We ran DFT (PBEsol) on Mg4SnS5 (space group Immm) (remark: doubtful) and found that its average high-frequency dielectric constant is 9.305 and its direction-averaged n(0) is 3.050. We ran DFT (PBEsol) on cubic BaFeO3 (space group Pm-3m) (at 3 GPa) and found that its lowest optical phonon frequency at Γ (imaginary shown as negative) is 180.6 cm^-1. In experiments on MgS (Fm-3m), the volume is 17.61 Å³/atom (diffraction). When magnesium sulfide (MgS) (space group Pmmn, orthorhombic) is calculated with r2SCAN meta-GGA, the cell volume per atom is 24.3 Å³/atom. When CsRb2MgBr5 (space group Immm, orthorhombic) (biaxial ε∥ = +1.5%, (100) plane) is calculated with DD-r2SCANH+SOC, the computed minimum direct energy gap is 6.790 eV. When zirconium disulfide (ZrS2) (space group R-3m, rhombohedral) (pressure: 1.5 GPa) is calculated with HSE06+D3(BJ), the lowest optical phonon frequency at Γ (imaginary shown as negative) is 177.9 cm^-1. We ran DFT (PBEsol) on PbHg3Se2Te2 (space group Cm) and found that its mean radius of the first coordination shell around the mercury site is 3.059 Å. When TaPt2 (space group I4/mmm, tetragonal) is calculated with WC, the density of states within about 0.4 eV of the Fermi energy is 0.402 states/eV per atom. Measurements on unstrained AlAs (F-43m) find a band gap of 2.16 eV. When zinc-blende AlAs (space group F-43m) (+1.2% shear strain between [001] and [110]) is calculated with HSE06 hybrid DFT, the computed VBM–CBM gap is 2.07 eV.